Simulation summary

Compound	Symmetry	System	Functional	Remark	Result	observed
rhombohedral NiZr(BO3)2	R-3	temperature: 300	r²SCAN+U	-	four-phonon scattering fraction for heat-carrying modes at 300 K from the Boltzmann transport equation with r2SCAN+U 3.7 %; Λ_50 (r2SCAN+U phonon BTE, 300 K) 34.5 nm; enhancement of lattice thermal conductivity by isotopic purification at 300 K (r2SCAN+U) 3.0 %	-
LaIr2	Fd-3m	-	r2SCAN	-	cell volume per atom 19 Å3/atom	volume 18.92 Å³/atom (diffraction)
(111) tetragonal RuTa2O6 surface	P42/mnm	-	r2SCAN	may be polar	specific surface energy 1.7 J m-2	-
tetragonal LiSrO	P4/nmm	-	r2SCAN	-	E_f -2.0 eV atom⁻¹	-